Simulation summary

Formula  Space group  Case  Functional  Remark  Work function Φ [eV]  experiment
MnP-type CrP  -  (001) facet, 5.9 Å film  DFT (PBEsol)  doubtful  4.88  -
YbTe  Fm-3m  (001) surface, 6.2 Å film  DFT (PBEsol)  -  3.19  -
PtPdSi2  Pmn21  (100) surface, 3.6 Å film  DFT (PBE)  -  4.86  -
MnZn  Pm-3m  (110) surface, 6.2 Å film  DFT (PBEsol)  -  4.75  -
L12 TaCo3  Pm-3m  (111) surface, 8.3 Å film  DFT (PBEsol)  -  5.00  -
TiSnSe4  P2/m  sheet, 1 layer  r2SCAN+rVV10  -  5.80  -
Nb2PdS6  No. 12  two-dimensional structure, 2 layers  rev-vdW-DF2  -  5.78  -
Mo3Se8Ta  -  two-dimensional structure  DFT (PBEsol)  -  5.37  -
GeSiTi2  No. 65  (010) facet, 8.6 Å film  DFT (PBE)  -  3.69  -
CGe3  No. 156  (11-20) facet, 5.3 Å film  DFT-LDA  -  5.04  -
NiSi  -  thin film exposing the (001) face, about 8 Å thick, with Al for the outermost Si  WC  -  4.03  -
AlCuTe2  No. 166  (11-20) facet, 6.0 Å film  DFT (PBE)  -  4.49  -
AsFeNa  No. 129  (100) facet, 5.9 Å film  DFT (PBE)  doubtful  3.19  AsFeNa (P4/nmm): work function = 2.45 eV (on the (001) face, by laser photoemission, on a cleaved crystal)
CaGeHNi  No. 129  (100) facet, 5.9 Å film  DFT (PBEsol)  -  3.31  -
GeSiZr2  No. 11  (010) facet, 5.8 Å film  DFT (PBE)  -  3.73  -
NbSSe  -  two-dimensional structure  DFT-LDA  doubtful  5.05  -
rutile O2W  No. 136  (001) facet, 9.3 Å film  DFT-LDA  -  3.76  O2W (P21/c): work function = 4.95 eV
fcc Ti  -  (110) facet, 22.9 Å film  DFT (PBE)  -  2.64  Ti (P63/mmc): work function = 4.33 eV (approximate)
LaLuTe6  No. 38  two-dimensional structure, 2 layers  PBE+D3(BJ)  doubtful  4.79  -
Ge5Pb  No. 12  (110) facet, 8.0 Å film  DFT (PBE)  -  4.32  -
Zr  -  (0001) film, about 13 Å thick, with Nb for the outermost Zr  DFT (PBEsol)  -  4.41  -
CuNi2  No. 139  (100) facet, 3.7 Å film  DFT (PBE)  -  4.06  -
fcc Co  -  (111) facet, 10.0 Å film  DFT (PBE)  doubtful  5.22  Co (fcc, Fm-3m): work function = 5 eV
NbTe4  P4/mcc  (110) surface, 9.2 Å film  DFT (PBEsol)  -  4.11  -
AsFe2Ni2P  No. 166  (11-20) facet, 5.6 Å film  PW91  -  4.15  -
InN2Sc  No. 141  (001) facet, 4.5 Å film  optB86b-vdW  doubtful  3.97  -
Cu3Sn  No. 194  (0001) facet, 6.3 Å film  DFT-LDA  doubtful: the k-mesh, or the interpolation on it, may be too coarse  4.81  -
SiTeZr  No. 129  two-dimensional structure, 1 layer  DFT-LDA  doubtful  4.95  -
As3Nb2P  -  thin film exposing the (010) face, about 8 Å thick (on the ordered crystal's own axes)  rev-vdW-DF2  -  4.68  -
AgAlCu  No. 44  (100) facet, 6.0 Å film  r2SCAN+rVV10  -  3.95  -
CoNiAs2  P-3m1  (11-20) surface, 3.6 Å film  vdW-DF-C09  -  4.87  -
NbRh  -  thin film exposing the (110) face, about 8 Å thick, with Co for the outermost Rh  DFT (PBEsol)  -  4.22  -